Ta3RuN4 in P-6m2 by DFT (r2SCAN) => density 13.51 g cm⁻³, mean nearest-neighbor separation 2.170 Å, lattice parameter a 2.943 Å, unit cell dimension c 11.46 Å, average distance from the Ru site to its 6 nearest neighbors 2.334 Å
TeO3 in R-3c, +1% uniaxial strain along [0001] by DFT (PBEsol) (remark: without LO-TO splitting) => ω_max(Γ) 781 cm⁻¹
Ti2WAl in #123 by DFT (r2SCAN) => basal-plane ρλ 11.63 10⁻¹⁶ Ω m², ρλ product along [001] 17.89 10⁻¹⁶ Ω m²
SrZnPt2Sn in I-4m2 by DFT (r2SCAN) => density 10.24 g cm⁻³, mean nearest-neighbor separation 2.788 Å, lattice parameter a 4.334 Å, unit cell dimension c 11.43 Å, average distance from the Zn site to its 4 nearest neighbors 2.650 Å
Al3B2As5 in #160 by DFT (PBEsol) (remark: doubtful: the k-mesh, or the interpolation on it, may be too coarse) => lattice thermal conductivity in the c direction at room temperature 20.68 W m-1 K-1
AgAl in #129 by GAM (remark: doubtful: it relaxed to a cell whose proportions differ from the given one's by over 8%) => mean atomic volume 17 A^3/atom [experimental value: AgAl (R-3m): volume = 17.18 Å³/atom (diffraction)]
MnS in I-4m2 by DD-r2SCANH => largest on-site spin moment 4.427 Bohr magnetons [experimental value: MnS (α, Fm-3m): ordered moment = 5 μB (for Mn, low temperature, neutron diffraction)]
SrBa2PbTeSe3 in #6 by PET-OMAD-S (machine-learned potential) => lowest optical phonon frequency at Γ (imaginary shown as negative) 23.11 cm⁻¹
Na2Pt3Se4 in #69 by DFT (r2SCAN) => mean atomic volume 23 A^3/atom
Mg5ZnO6 in #115, external pressure of 6 GPa by PBEsol+D3(BJ) => mean atomic volume 14 A^3/atom
B3N2As in #119, +1.5% uniaxial deformation along [110] by SCAN => mean atomic volume 8 A^3/atom
Ti4N3 in #65, -2.25% uniaxial deformation along [010] by hybrid DFT (HSE06) => D(E) averaged from about 0.2 eV below to about 0.2 eV above E_F 0.369 states/eV per atom, strain energy 5.273 meV per atom, uniaxial stress (tension positive) -7.353 GPa
CGe13 in #119 by PET-OMat-S (machine-learned potential) => G_VRH 44.18 GPa, E_Hill 107.1 GPa, c11 126.8 GPa, c12 21.81 GPa, c13 38.87 GPa, c33 106.0 GPa
CaMgGa3 in I-4m2 by BEEF-vdW (remark: without LO-TO splitting) => ω_max(Γ) 252 cm⁻¹
YAu2Al2 in #139 by DFT-LDA => mean atomic volume 19 A^3/atom
IrSi2 in Pnnm by hybrid DFT (HSE06) => D(E) averaged from about 0.2 eV below to about 0.2 eV above E_F 0.233 states/eV per atom